DFT results

Calculations on hexagonal LaBr3 with rVV10 yield a cell length a of 8.013 Å and a unit-cell parameter c of 4.566 Å. As measured, LaBr3 (P63/m) has a = 7.971, c = 4.522 Å.